{"formula": "NaLiHSiB3O8", "sg": "P21/c", "xc": "PBEsol", "formation energy per atom [eV/atom]": -2.41}
{"formula": "Ca2CuO3", "sg": "Immm", "xc": "r²SCAN+U", "calculated smallest direct gap [eV]": 1.99}
{"formula": "B2 TiNi", "sg": "Pm-3m", "xc": "r²SCAN+D3", "spin moment of titanium [μB]": 0.00, "spin moment of nickel [μB]": 0.00}
{"formula": "CsCl-type TiCo", "xc": "optB88-vdW", "remark": "in its own antiferromagnetic order", "net magnetic moment μ [μB per atom]": 0.00}
{"formula": "corundum-type Co4Nb2O9", "xc": "r²SCAN+U", "remark": "in its own antiferromagnetic order", "net magnetic moment μ [μB per atom]": 0.00}
{"formula": "type-II clathrate Na3Si17", "measured": "a = 14.712 Å (clathrate-II, 300 K, synchrotron powder XRD)", "xc": "r2SCAN", "unit cell dimension a [angstrom]": 14.706}
{"formula": "Pd3P2S8", "sg": "P-3m1", "case": "cell and ions relaxed in r2SCAN+rVV10", "xc": "HSE06", "calculated smallest direct gap [eV]": 2.79}
{"formula": "CsSCN", "sg": "Pnma", "xc": "HSEsol", "calculated E_gap [eV]": 5.42}